{"formula": "HgK2O2", "sg": "I4/mmm", "case": "+1% uniaxial strain along [110]", "xc": "GGA-PBEsol", "unit cell dimension a [Å]": 3.909, "c lattice constant [Å]": 13.92, "volumetric mass density [g/cm^3]": 4.852, "mean nearest-neighbour distance [Å]": 2.237, "minimum first-shell coordination distance d_min of O [Å]": 1.980, "first-shell O bond distance (max.) [Å]": 1.980, "measured": "unstrained HgK2O2 (I4/mmm): a = 3.928, c = 13.88 Å (diffraction)"}
{"formula": "Al6PAs3Sb2", "sg": "Cm", "case": "at 8 GPa", "xc": "GGA-PBE", "unit cell dimension a [Å]": 17.34, "lattice parameter b [Å]": 4.005, "c lattice constant [Å]": 8.034, "volumetric mass density [g/cm^3]": 4.043, "mean nearest-neighbour distance [Å]": 2.408, "minimum first-shell coordination distance d_min of Sb [Å]": 2.559}
{"formula": "Fe3Co", "sg": "Cmmm", "case": "-0.8% uniaxial strain along [100]", "xc": "GGA-PBEsol", "unit cell dimension a [Å]": 2.762, "lattice parameter b [Å]": 3.973, "c lattice constant [Å]": 7.955, "volumetric mass density [g/cm^3]": 8.615, "mean nearest-neighbour distance [Å]": 2.413, "minimum first-shell coordination distance d_min of Fe [Å]": 2.411}
{"formula": "Cs2ZrCl6", "sg": "Fm-3m", "xc": "GGA-PBE", "unit cell dimension a [Å]": 10.77, "volumetric mass density [g/cm^3]": 3.027, "mean nearest-neighbour distance [Å]": 2.781, "measured": "a = 10.407 Å (cubic), density = 3.33 g/cm³ (cubic)"}
{"formula": "ordered Mg0.75Zn0.25Te", "sg": "Cmmm", "xc": "r²SCAN", "unit cell dimension a [Å]": 8.463, "lattice parameter b [Å]": 11.67, "c lattice constant [Å]": 4.208, "volumetric mass density [g/cm^3]": 5.186, "mean nearest-neighbour distance [Å]": 2.827, "minimum first-shell coordination distance d_min of Te [Å]": 2.683}
{"formula": "AlSbO4", "sg": "P3121", "case": "at 1.5 GPa", "xc": "GGA-PBE", "unit cell dimension a [Å]": 5.188, "c lattice constant [Å]": 11.87, "volumetric mass density [g/cm^3]": 3.831, "mean nearest-neighbour distance [Å]": 1.787, "minimum first-shell coordination distance d_min of Sb [Å]": 1.886, "first-shell Sb bond distance (max.) [Å]": 1.895}
{"formula": "rock-salt indium monotelluride", "case": "at 3 GPa", "xc": "GGA-PBE", "unit cell dimension a [Å]": 6.154, "volumetric mass density [g/cm^3]": 6.910, "mean nearest-neighbour distance [Å]": 3.077, "minimum first-shell coordination distance d_min of In [Å]": 3.077, "first-shell In bond distance (max.) [Å]": 3.077, "volume strain εV [%]": -6.229, "measured": "InTe (Fm-3m) at ambient pressure: a = 6.177 Å (298 K); InTe (I4/mcm) at ambient pressure: density = 6.29 g/cm³ (298 K)"}
{"formula": "Cu3MgS4", "sg": "P4mm", "case": "at 16 GPa", "xc": "GGA-PBE", "unit cell dimension a [Å]": 6.127, "c lattice constant [Å]": 3.125, "volumetric mass density [g/cm^3]": 4.858, "mean nearest-neighbour distance [Å]": 2.293, "minimum first-shell coordination distance d_min of S [Å]": 2.245, "first-shell S bond distance (max.) [Å]": 2.264}